{"formula": "MoVC", "sg": "P3m1, No. 156", "xc": "PBE", "volume [Å³/atom]": 11.8}
{"formula": "InN (indium nitride)", "sg": "P-6m2, No. 187", "xc": "PBE", "volume [Å³/atom]": 13.8, "measured": "InN (P63mc): volume = 15.39 Å³/atom (diffraction)"}